At the PET-OMat-S (machine-learned potential) level, AgBiCoIn in Pmn21, orthorhombic shows an average volume per atom of 21 Å3/atom.
According to SevenNet-0 (machine-learned potential), CoHfSi2Ta in I-4m2, tetragonal has an average volume per atom of 15 Å3/atom.
According to rev-vdW-DF2, HgTcF6 in C2/m (remark: doubtful: two programs disagree under rev-vdW-DF2) has an average volume per atom of 15 Å3/atom.
At the TM level, CrH6La in R-3m, rhombohedral shows an average volume per atom of 9 Å3/atom.
At the vdW-DF2 level, HfIrSi in Pnma shows an average volume per atom of 17 Å3/atom.
At the PBEsol level, Ag2S2SiTe2Zn in C2, monoclinic shows an average volume per atom of 24 Å3/atom.
According to r2SCAN, InS in Pnnm (+1% uniaxial strain along [001]) has an average volume per atom of 25 Å3/atom. Experiment gives unstrained InS (Pnnm) a volume of 23.29 Å³/atom (diffraction).
At the PBEsol level, AsNpS in P4/nmm, tetragonal ((001) biaxial strain, ε = +0.5%) shows an average volume per atom of 19 Å3/atom.
At the MACE-MPA-0 (machine-learned potential) level, Al2Ni9Si in P4/mmm, tetragonal (at 4.5 GPa) shows an average volume per atom of 11 Å3/atom.
According to r2SCAN, OSeTi in P31, trigonal has an average volume per atom of 24 Å3/atom.
At the r2SCAN level, La2GaTe in Cmcm shows an average volume per atom of 32 Å3/atom.
According to PBEsol, NiRuCu6 in P4/mmm has an average volume per atom of 12 Å3/atom.
At the r²SCAN+SOC level, AlGaNb6 in Pm-3, cubic shows an average volume per atom of 17 Å3/atom.
At the r2SCAN level, AsTa in I41md, tetragonal ([100] axis strained uniaxially by -1%) shows an average volume per atom of 17 Å3/atom.
At the PET-OMat-S (machine-learned potential) level, MoP2 in C2/m, monoclinic ([001] axis strained uniaxially by -1.2%) shows an average volume per atom of 15 Å3/atom.
At the r²SCAN+D3(BJ)-ATM level, Hf4N2O5 in I4cm shows an average volume per atom of 12 Å3/atom.
At the r2SCAN level, LuRh2ScTe2 in P-4m2, tetragonal shows an average volume per atom of 21 Å3/atom.
At the LDA level, Cs2MnF6 in P-3m1 (-2% biaxial strain in the (0001) plane) shows an average volume per atom of 16 Å3/atom.
At the PBE+U level, Eu2Co3Ge5 in Ibam shows an average volume per atom of 17 Å3/atom.
According to HSE06, Au2La3Pb4 in C2/m, monoclinic has an average volume per atom of 29 Å3/atom.
At the PET-OMAD-S (machine-learned potential) level, B4Mo3V in P-1, triclinic shows an average volume per atom of 10 Å3/atom.
At the PBEsol level, Ga3InLa4Zn4 in Pm, monoclinic shows an average volume per atom of 22 Å3/atom.
According to r²SCAN+rVV10, CaO8Se2Tl2 in R-3m, rhombohedral has an average volume per atom of 15 Å3/atom.
At the MACE-MPA-0 (machine-learned potential) level, MoCrPt6 in P4/mmm shows an average volume per atom of 15 Å3/atom.